Computed values

crystal; symmetry; theory; result; observed
ScRuBi2O6; R3; MACE-MPA-0 (machine-learned potential); "C44 50.55 GPa; Poisson's ratio from the Hill-averaged bulk and shear moduli 0.315; longitudinal sound velocity vl (polycrystalline) 4.307 km s⁻¹; transverse wave speed cT in a polycrystalline solid 2.240 km s⁻¹; elastic-constant Debye temperature TD 313.3 K"; -
Cu5Ni2; R-3m; MEAM (force field); "C44 51.60 GPa; Poisson's ratio from the Hill-averaged bulk and shear moduli 0.324; longitudinal sound velocity vl (polycrystalline) 5.142 km s⁻¹; transverse wave speed cT in a polycrystalline solid 2.626 km s⁻¹; elastic-constant Debye temperature TD 387.6 K"; -
InScN2; R-3m; PET-OMat-S+D3(BJ) (machine-learned potential); C44 86.08 GPa; -
WSe3; Pm-3m; GGA-PBEsol; "C44 15.27 GPa; Poisson's ratio from the Hill-averaged bulk and shear moduli 0.333; longitudinal sound velocity vl (polycrystalline) 4.600 km s⁻¹; transverse wave speed cT in a polycrystalline solid 2.301 km s⁻¹; elastic-constant Debye temperature TD 249.7 K"; -
HfSnO4; P-42_1m; r²SCAN; "C44 104.5 GPa; Poisson's ratio from the Hill-averaged bulk and shear moduli 0.297"; -
In3P2As; P3m1; PET-OMat-S (machine-learned potential); C44 25.65 GPa; -
Zr2NbO6; P-3m1; MACE-MPA-0 (machine-learned potential); "C44 148.6 GPa; Poisson's ratio from the Hill-averaged bulk and shear moduli 0.344; longitudinal sound velocity vl (polycrystalline) 7.689 km s⁻¹; transverse wave speed cT in a polycrystalline solid 3.749 km s⁻¹; elastic-constant Debye temperature TD 561.8 K"; -
fcc palladium; -; GGA-PBEsol; "C44 75.87 GPa; Poisson's ratio from the Hill-averaged bulk and shear moduli 0.380; longitudinal sound velocity vl (polycrystalline) 4.758 km s⁻¹; transverse wave speed cT in a polycrystalline solid 2.094 km s⁻¹; elastic-constant Debye temperature TD 288.2 K"; C44 71.2 GPa (0 K, adiabatic), Poisson's ratio 0.39 (polycrystal, 295 K), longitudinal speed of sound 4.68 km/s, transverse speed of sound 1900 m/s (fcc), Debye temperature 271 K (calorimetric)